DFT results

1. InGa3Al2N6 (P3m1, #156), -2.25% isotropic strain within the (0001) plane: PBEsol calculated band gap 0.9 eV
2. Bi2VSbO8 (I-4, #82): HSEsol calculated band gap 3.5 eV
3. AlIn3PAs3 (Pm, #6): PBE calculated band gap 0.2 eV
4. KTlI2 (P-3m1, #164): GW (G0W0@PBE) calculated band gap 4.4 eV
5. MgHg3S4 (Pm, #6): HSE06@PBE calculated band gap 1.2 eV
6. Ga4Se3S (P3m1, #156): HSE06@PBE calculated band gap 1.6 eV
7. BiSb3Se4Te2 (Pm), +2.4% biaxial strain in the (001) plane, other dimensions held: HSE06@PBE calculated band gap 0.7 eV
8. MgZrO3 (Amm2): WC calculated band gap 2.0 eV
9. fcc Ag, uniaxially strained by +3% along [110], zero transverse strain: PBEsol calculated band gap 0.0 eV; vs lab value: unstrained Ag (Fm-3m): band gap 0 eV (a metal, no gap)
10. SnGe (Fmmm, #69), +0.75% [010]/[100] shear strain: PW91 calculated band gap 0.0 eV
11. Pb3C2Ge (P3m1): r2SCAN calculated band gap 0.0 eV
12. SnSi7 (Cm, #8): PBEsol (remark: doubtful: the gap is so narrow that the bands may be crossed or inverted) calculated band gap 0.0 eV
13. LaAlTa2S8 (Cm, #8): vdW-DF calculated band gap 1.0 eV
14. Al4B4N7As (Pm, #6): optB86b-vdW calculated band gap 0.0 eV
15. CoPtCu (I4mm, #107), lattice parameters set to CoNiCu values: LAK calculated band gap 0.0 eV
16. CrNb2N3 (I4/mmm, #139): PBEsol (remark: not the ground state) calculated band gap 0.0 eV
17. cubic Li3Sb, lattice parameters set to Li3Bi values: GW (G0W0@PBE) calculated band gap 1.2 eV; vs lab value: unstrained Li3Sb (β, Fm-3m): band gap 1.25 eV
18. Sc2AsN (Cm, #8): PBEsol calculated band gap 1.0 eV
19. ScInN2 (P4/mmm), +1.2% uniaxial strain along [110]: HSE06 calculated band gap 1.4 eV
20. BaPbHf2O6 (I4mm, #107): PBE calculated band gap 3.4 eV
21. SbRuO3 (R3c, #161): PBEsol calculated band gap 0.0 eV
22. ZrSi2O6 (C222, #21), uniaxial [100] strain of +1%: HSE06@PBE calculated band gap 6.7 eV
23. CaSrSn2O6 (P4/mmm): PBE calculated band gap 1.6 eV
24. HfSn2GeO8 (Cm): HSEsol calculated band gap 3.5 eV
25. KNaGa2O4 (P-1, #2): PBE calculated band gap 3.1 eV
26. ZnSiCl6 (R-3, #148): r²SCAN+D3(BJ) calculated band gap 2.7 eV
27. ScNbH2 (Pmmm, #47), uniaxial [100] strain of +2.4%: PBE calculated band gap 0.0 eV
28. Mg2ZnO3 (Pmmm, #47), under an applied pressure of 3 GPa: HSE06@PBE calculated band gap 4.4 eV
29. SiC (P3m1, #156): PBE calculated band gap 1.7 eV; vs lab value: SiC (4H, P63mc): band gap 3.26 eV (300 K)
30. AuInO2 (P6_3/mmc, #194): PBEsol calculated band gap 0.0 eV
31. CsRbAl2Cl6 (F-43m, #216), lattice parameters set to CsRbTl2Cl6 values: HSE06@PBE calculated band gap 3.9 eV
32. MgAl2S4 (Pnma, #62): HSE06@PBE calculated band gap 4.1 eV; vs lab value: band gap 4.33 eV (single crystal, 13 K, optical absorption)